| Formula | Space group | System | Method | Average volume per atom [Å³/atom] | measured |
|---|---|---|---|---|---|
| K3Sc3Se5Te | Cm | - | HSE06 | 27 | - |
| Ag2GaBSSe3 | P1 | - | MACE-MPA-0 (machine-learned potential) | 22 | - |
| PtSe6SnTi | P312 | 6 GPa | optB86b-vdW | 21 | - |
| carbon dioxide | Pnma | 2 GPa | HSE06+D3 | 13 | CO2 (Pa-3) at ambient pressure: volume = 14.82 Å³/atom (150 K, diffraction) |
| LaAuSi | P63mc | - | PBEsol | 23 | - |
| cobalt monoboride | Cmcm | - | TPSS | 8 | CoB (Pnma): volume = 7.86 Å³/atom (diffraction) |
| Cl2I4P3Rh3 | Cm | - | rVV10 | 25 | - |
| ordered Sc0.5In0.5N | R3m | - | PBEsol | 15 | - |
| MgSc2SnO6 | R3 | at 12 GPa | r2SCAN | 11 | - |
| CdPb2SnTe4 | R-3m | - | HSE06 | 32 | - |
| Pd2CoAu | P4/mmm | - | EAM (force field) | 15 | - |
| Ag3BaGa | I4mm | - | r2SCAN | 24 | - |
| NbPRu | F-43m | - | OFR2 | 16 | - |
| half-Heusler titanium cobalt antimonide | - | under uniaxial strain of -1% in the [110] direction | PBEsol | 16 | - |
| zinc-blende aluminum arsenide | - | (110) plane strained biaxially by +1.5% | rSCAN | 23 | unstrained AlAs (F-43m): volume = 22.67 Å³/atom (diffraction) |
| AgAlHfPd | F-43m | - | r2SCAN | 17 | - |
| strontium orthogermanate | P21/m | 4 GPa | WC | 15 | - |
| ordered Hf0.5Zr0.5SeTe | Cm | - | HSE06+D3(BJ) | 26 | - |
| Ba3LaO4 | C2/m | (001) plane strained biaxially by -1.5% | r2SCAN | 20 | - |
| zinc thioaluminate | P-42m | - | r2SCAN | 21 | ZnAl2S4 (Fd-3m): volume = 17.88 Å³/atom (diffraction) |
| NbS3SeW | P3m1 | - | HSE06+D3(BJ) | 18 | - |
| Al2PSb | R3m | -1.5% biaxial strain in the (10-10) plane | r2SCAN | 24 | - |
| Cs2GeP2 | Ibam | -2.4% biaxial strain in the (100) plane | r²SCAN+SOC | 34 | - |
| GeLiP | P3m1 | - | r2SCAN | 19 | - |